Simulation summary

When SrPbP (P-6m2) (at 2 GPa) is calculated with r2SCAN meta-GGA, the electronic density of states near the Fermi level (within about 0.2 eV) is 0.289 states/eV per atom and the mean carrier speed at the Fermi energy is 7.071 10⁵ m/s.
When rock-salt tin antimonide is calculated with DFT (PBE), the mean carrier speed at the Fermi energy is 12.66 10⁵ m/s, the Hill shear modulus is 26.52 GPa, the Young's modulus (Voigt–Reuss–Hill average) is 67.51 GPa, the elastic stiffness c11 is 117.0 GPa, the elastic stiffness c12 is 15.71 GPa and the elastic stiffness c44 is 16.67 GPa.
When Au1 Cu1 Sn2 (#156) is calculated with PET-OMat-S (machine-learned potential), the bulk modulus B is 72 GPa.
We ran PET-OMat-S+D3(BJ) (machine-learned potential) on As5 In6 N1 (#157) (-2.4% equibiaxial strain in (0001)) and found that its cell volume per atom is 25.0 A^3/atom.
We ran TPSS on C4 Nb3 Ta2 Ti3 (#156) and found that its electronic density of states near the Fermi level (within about 0.4 eV) is 0.692 states/eV per atom.
We ran MACE-MPA-0 (machine-learned potential) on Bi1 Lu1 P1 Y1 (#160) and found that its Hill shear modulus is 32.47 GPa, its Young's modulus (Voigt–Reuss–Hill average) is 83.83 GPa, its elastic stiffness c11 is 101.9 GPa, its elastic stiffness c12 is 32.63 GPa, its elastic stiffness c13 is 61.08 GPa and its elastic stiffness c33 is 92.99 GPa.
We ran rVV10 on Ge4 Se7 Sn4 Te1 (#6) and found that its formation energy from the elements is -0.33 eV per atom.
We ran rev-vdW-DF2 on Pb1 Re1 S2 Se2 (#156) (at 1.5 GPa) and found that its electronic density of states near the Fermi level (within about 0.2 eV) is 0.848 states/eV per atom.
We ran SevenNet-l3i5+D3(BJ) (machine-learned potential) on Al1 As6 B5 (#187) and found that its lowest optical-branch frequency at the BZ center (negative for an imaginary mode) is -367.3 cm⁻¹.
We ran PET-OMat-S+D3(BJ) (machine-learned potential) on HfSSe (P2/m) and found that its cell volume per atom is 23.0 A^3/atom.
We ran PET-OMat-S (machine-learned potential) on Be1 S3 Se1 Zn3 (#156) and found that its lowest optical-branch frequency at the BZ center (negative for an imaginary mode) is 53.03 cm⁻¹.
We ran r2SCAN meta-GGA on Co1 Ni3 Si8 (#65) ([010] axis strained uniaxially by +1.6%) and found that its electronic density of states near the Fermi level (within about 0.4 eV) is 0.161 states/eV per atom, its strain energy per atom is 1.447 meV atom⁻¹ and its stress along the uniaxial loading direction (positive for tension) is 2.363 GPa.
We ran PET-OMAD-S (machine-learned potential) on CsInS2 (I-42d) (remark: without LO-TO splitting) and found that its maximum zone-center phonon frequency (no LO-TO splitting) is 340 cm⁻¹.
We ran optB88-vdW on C2 Nb1 Si1 (#156) (38% unlike-species pairs, P3m1 ordering) (remark: doubtful: it includes the strain energy of another functional's geometry) and found that its formation energy from the elements is 0.04 eV per atom.
When a sheet of Ge1 Sb2 Se1 Te3 (in-plane εxx = εyy = -1.5%) is calculated with DFT (PBE), the calculated band gap is 0.40 eV.
When VNbSe4 (Cmmm) is calculated with DFT-LDA (remark: doubtful: it includes the strain energy of another functional's geometry), the formation energy from the elements is -0.63 eV per atom.
We ran DFT (PBE) on O3-NaScO2 (#166) (remark: doubtful) and found that its hole effective mass mh* harmonically averaged over directions is 1.011 m_e.
We ran MACE-MPA-0 (machine-learned potential) on ZrTi3Si4 (Pm) (-1% uniaxial strain along [010]) and found that its cell volume per atom is 15.5 A^3/atom.
We ran DFT-LDA on bcc molybdenum and found that its cell volume per atom is 15.1 A^3/atom. As measured, it has a volume of 15.58 Å³/atom (diffraction).
When Cr2 F7 K1 (#65) is calculated with PBE+U, the a-axis lattice constant is 6.281 Å, the lattice constant b is 11.15 Å and the length of lattice vector c is 3.895 Å.
When C2 Fe17 Y2 (#12) is calculated with DFT (PBE), the maximum local spin moment is 2.610 Bohr magnetons.
When Hf1 Mo1 O5 (#6) ([100] axis strained uniaxially by -1.5%) is calculated with DFT (PBE), the cell volume per atom is 13.8 A^3/atom.
We ran HSE06 hybrid DFT on a sheet of MoS2 (molybdenum(IV) sulfide) (εyy = +1.6%, other strain components zero, y in-plane and ⊥ shortest lattice vector) and found that its electron affinity (EA) is 4.34 eV.
When a sheet of Zr4SSe7 (+3% biaxial strain in its plane) is calculated with WC, the electron affinity (EA) is 5.13 eV.
We ran SevenNet-0 (machine-learned potential) on ordered In0.5Al0.5N (#8) and found that its formation energy from the elements is -0.61 eV per atom.
We ran PET-OMAD-S (machine-learned potential) on Ge1 Si1 Ti1 Zr1 (#6) (-0.75% equibiaxial strain in (001)) and found that its strain energy per atom is 1.426 meV atom⁻¹ and its average in-plane stress (tensile positive) is -1.864 GPa.
We ran MACE-MPA-0 (machine-learned potential) on C1 Ga4 (#166) (remark: without LO-TO splitting) and found that its maximum zone-center phonon frequency (no LO-TO splitting) is 1408 cm⁻¹.
When ordered Mg0.5Zn0.5 (#187) (-0.75% equibiaxial strain in (0001)) is calculated with r2SCAN meta-GGA, the lowest optical-branch frequency at the BZ center (negative for an imaginary mode) is 140.4 cm⁻¹.
We ran DFT (PBEsol) on 8H-zinc(II) sulfide (at 2 GPa) and found that its average electron effective mass is 0.18 m_e. Experimentally, ZnS (phase not stated) at ambient pressure has an electron mass of 0.28 m_e (at Γ).
We ran MACE-MPA-0 (machine-learned potential) on Hf1 Mo1 N2 (#187) (+0.8% equibiaxial strain in (10-10)) and found that its strain energy per atom is 2.384 meV atom⁻¹ and its average in-plane stress (tensile positive) is 4.268 GPa.
When hexagonal lanthanum(III) chloride is calculated with DFT (PBE), the lowest optical-branch frequency at the BZ center (negative for an imaginary mode) is 76.43 cm⁻¹, the average high-frequency dielectric constant is 3.737, the n∞ (orientational average) is 1.933 and the birefringence Δn (ne − no) is 0.093. As measured, it has an electronic permittivity of 3.71 (hexagonal, single crystal, in the basal plane, IR reststrahlen reflection fit) and a refractive index of 1.9 (at 335 nm, at emission peak wavelength).
When Pb3 Si1 (#156) is calculated with DFT (PBEsol), the calculated band gap is 0.00 eV.